First-principles data

Ti₅Nb₂N₇ in No. 12 (C2/m site ordering, fraction of unlike pairs = 33%) was studied in LDA, where its atomic volume equals 9.5 Å³/atom.
Within GGA-PBE, β-tin Si in I41/amd (+4.5% uniaxial strain along [110]) is found to have an atomic volume of 15.5 Å³/atom. Experimentally, unstrained Si (Fd-3m) has a volume of 20.02 Å³/atom (diffraction).